DFT results

## S₄SnV (C2/m)
DFT (LDA) results
computed bandgap: 0.00 eV

## O₅TaV (I4mm)
PET-OMAD-S (machine-learned potential) results
atomic volume: 17.0 Å³/atom
experimental value: O5TaV (Pnma): volume = 16.19 Å³/atom (diffraction)